First-principles data

Calculations on rock-salt calcium monotelluride(110) surface [Fm-3m, cubic] (6.7 Å thick film) with HSE06 hybrid DFT yield a conduction band minimum below the vacuum level of 2.67 eV. In the lab, CaTe (Fm-3m) shows an electron affinity of 3.53 eV (temperature dependence of conductivity and thermionic emission). With r2SCAN meta-GGA, we obtain for Cs replacing K (CsK) in ordered K0.5Rb0.5H [P4/mmm, No. 123] (1 out of 8) a calculated widest gap in the density of states around E<sub>F</sub> of 3.043 eV and a calculated energy of the lowest unoccupied state relative to the highest occupied state of 3.043 eV.